At the PET-OMAD-S (machine-learned potential) level, wurtzite CdS in P63mc (-0.75% uniaxial strain along [1-100]) shows an atomic volume of 24.7 Å^3/atom. In the lab, unstrained CdS (P63mc) shows a volume of 25.12 Å³/atom (diffraction).
At the optB86b-vdW+U level, Bi2Mg2O7 in C2/m shows an atomic volume of 15.1 Å^3/atom.
According to PET-OMat-S (machine-learned potential), Cd2MgSSe2 in P3m1 has an atomic volume of 21.8 Å^3/atom.
At the optB86b-vdW level, Si2CGe in Pmm2 shows an atomic volume of 15.7 Å^3/atom.